PBEsol run on NbMo2Se4 in C2/m, +1% uniaxial strain along [001] finished: volume = 18.3 Å3/atom
PET-MAD-S 1.6 (machine-learned potential) run on Ga2In3AlN6 in Amm2 finished: lowest zone-center optical phonon frequency (negative if imaginary) = -215.0 1/cm
r2SCAN run on PdNiSi in P-62m, +2% biaxial strain in the (11-20) plane finished: average DOS within approximately ±0.2 eV of the Fermi level = 0.246 states/eV per atom
LDA run on ordered W0.5Mo0.5O3 in Fm-3m (remark: doubtful: it includes the strain energy of another functional's geometry) finished: heat of formation = -2.33 eV per atom
PBE run on Mg3Zn4O7 in R3m, R3m order with 29% unlike pairs finished: theoretical bandgap = 1.22 eV
r2SCAN run on MnNi3 in P4/mmm finished: largest local magnetic moment (spin contribution) = 3.436 μ_B [measured: MnNi3 (phase not stated): ordered moment = 3.2 μB (for Mn, ordered alloy, approximate, neutron diffraction and magnetization)]
PBEsol run on ordered Si0.5Sn0.5 in R3m, -0.5% biaxial strain in the (0001) plane (remark: doubtful) finished: energy relative to the unstrained structure = 0.425 meV/atom
PBE run on Li4AgF5 in C2/m, -0.75% biaxial strain in the (001) plane finished: volume = 10.4 Å3/atom
PBE run on Co3SeSn2S in R3m finished: heat of formation = -0.28 eV per atom
r2SCAN run on TaMoC2 in Imm2 finished: theoretical bandgap = 0.00 eV
WC run on Ru4Ir3 in P3m1 finished: average DOS within approximately ±0.4 eV of the Fermi level = 0.875 states/eV per atom
PBEsol run on ordered Sc0.5In0.5N in R3m finished: harmonic mean of the directional hole effective masses = 0.940 m₀
PBEsol run on zinc metasilicate in R32 finished: cell length a = 4.916 Å, lattice constant c = 12.77 Å, calculated density = 5.271 g/cm³, average nearest-neighbor distance ⟨dNN⟩ = 1.838 Å, min. O–1NN distance = 1.789 Å, maximum distance from O to its first-shell neighbors = 1.946 Å [measured: ZnSiO3 (amorphous): density = 3.86 g/cm³ (glass)]
PBE run on titanium aluminium carbide 312 in P6_3/mmc finished: volume = 12.8 Å3/atom
PBEsol run on Ba2TiSnO6 in P4/mmm, -1% biaxial strain in the (001) plane finished: cell length a = 4.027 Å, lattice constant c = 8.153 Å, calculated density = 6.748 g/cm³, average nearest-neighbor distance ⟨dNN⟩ = 2.159 Å, min. Sn–1NN distance = 2.013 Å, maximum distance from Sn to its first-shell neighbors = 2.117 Å
PBEsol run on Fe2PtPd in Pmm2, spins alternating (010) planes finished: average DOS within approximately ±0.4 eV of the Fermi level = 1.358 states/eV per atom, spin polarisation near the Fermi level = -12.55 %, largest local magnetic moment (spin contribution) = 3.032 μ_B, energy difference E − E(FM start) = 180.2 meV per Fe atom
TPSS run on ordered PbS0.5Se0.5 in R-3m, +3% biaxial strain in the (0001) plane finished: energy relative to the unstrained structure = 10.86 meV/atom, ⟨σ∥⟩ (tension positive) = 2.025 GPa
LAK run on MgTaNbO6 in P-421m finished: theoretical bandgap = 2.97 eV
LDA run on MnNi2Cu in Cmmm, -0.5% uniaxial strain along [100] finished: total magnetic moment per atom = 0.00 μ_B/atom
PBE run on MgGd in Pm-3m, on the lattice of MgSc finished: total magnetic moment per atom = 3.73 μ_B/atom
rev-vdW-DF2 run on Al2B4N3Sb3 in Amm2 (remark: doubtful: it relaxed to a cell whose proportions differ from the given one's by over 8%) finished: average DOS within approximately ±0.4 eV of the Fermi level = 0.240 states/eV per atom
PBEsol run on CrFeB2 in Pmc2_1 finished: average DOS within approximately ±0.2 eV of the Fermi level = 0.741 states/eV per atom, spin polarisation near the Fermi level = -10.60 %, largest local magnetic moment (spin contribution) = 1.409 μ_B
AM05 run on ilmenite-type LiNbO3 in R-3, at 8 GPa finished: volume = 10.4 Å3/atom [measured: LiNbO3 (R-3) at ambient pressure: volume = 11.26 Å³/atom (diffraction)]
PBE run on FeCo7 in P4/mmm finished: total magnetic moment per atom = 1.73 μ_B/atom
LDA run on delta′-niobium(III) nitride in P6_3/mmc finished: average DOS within approximately ±0.2 eV of the Fermi level = 0.198 states/eV per atom, mean Fermi velocity ⟨vF⟩ = 4.908 10⁵ m/s
PBE run on Ti2NiAl3 in P6_3/mmc finished: total magnetic moment per atom = 0.00 μ_B/atom
SevenNet-l3i5 (machine-learned potential) run on Ta2NbWMo2 in Cmm2, -0.5% biaxial strain in the (100) plane finished: volume = 17.0 Å3/atom
AM05 run on CdMnO2 in R-3m, +1.2% biaxial strain in the (0001) plane finished: total magnetic moment per atom = 1.24 μ_B/atom
MACE-MPA-0 (machine-learned potential) run on ordered Hf0.25Ti0.75Si in Pm, +2% biaxial strain in the (001) plane, other dimensions held finished: energy relative to the unstrained structure = 13.22 meV/atom, ⟨σ∥⟩ (tension positive) = 6.596 GPa
PBEsol run on copper(I) gallium oxide in R3m, +0.5% uniaxial strain along [1-100] finished: average DOS within approximately ±0.2 eV of the Fermi level = 0.356 states/eV per atom, mean Fermi velocity ⟨vF⟩ = 1.793 10⁵ m/s, energy relative to the unstrained structure = 0.022 meV/atom, uniaxial stress (tension positive) = 0.303 GPa
PBE run on VWS2Se2 in P-6m2, on the lattice of TaWS2Se2 finished: average DOS within approximately ±0.2 eV of the Fermi level = 0.132 states/eV per atom, spin polarisation near the Fermi level = -31.20 %, largest local magnetic moment (spin contribution) = 1.276 μ_B
PBEsol run on CuPt-ordered InSb0.5As0.5, +1.2% biaxial strain in the (0001) plane (remark: doubtful) finished: average DOS within approximately ±0.2 eV of the Fermi level = 0.041 states/eV per atom